{"formula": "orthorhombic CrB", "sg": "No. 63", "xc": "r²SCAN", "bulk elastic modulus [GPa]": 325, "experiment": "bulk modulus = 269 GPa (powder, X-ray diffraction under hydrostatic compression)"}
{"formula": "orthorhombic LuScS2BrCl", "sg": "No. 25", "xc": "rVV10", "bulk elastic modulus [GPa]": 31}
{"formula": "tetragonal ordered Cd0.8Mg0.2S", "sg": "No. 119", "xc": "GGA-PBEsol", "bulk elastic modulus [GPa]": 60}
{"formula": "orthorhombic Ti3V2WRh3Ga3", "sg": "No. 44", "xc": "GGA-PBEsol", "bulk elastic modulus [GPa]": 187}
{"formula": "Sr2CaAu3Si6", "sg": "C2/m", "xc": "HSE", "bulk elastic modulus [GPa]": 74}
{"formula": "rhombohedral CsIF6", "sg": "No. 148", "xc": "LDA", "bulk elastic modulus [GPa]": 27}
{"formula": "K2TaBiO6", "sg": "Fm-3m", "xc": "GGA-PBEsol", "bulk elastic modulus [GPa]": 152}
{"formula": "triclinic Al3InP2AsSb", "sg": "No. 1", "xc": "PET-OMat-S (machine-learned potential)", "bulk elastic modulus [GPa]": 63}
{"formula": "Sc2Cu2C", "sg": "R-3m", "xc": "PET-OMat-S (machine-learned potential)", "bulk elastic modulus [GPa]": 89}
{"formula": "orthorhombic IrGa2", "sg": "No. 71", "xc": "MACE-MPA-0 (machine-learned potential)", "bulk elastic modulus [GPa]": 117}
{"formula": "tetragonal CaLaSe2", "sg": "No. 123", "xc": "GGA-PBEsol", "bulk elastic modulus [GPa]": 65}
{"formula": "monoclinic LaHf2Cd3In6", "sg": "No. 12", "xc": "GGA-PBEsol", "bulk elastic modulus [GPa]": 78}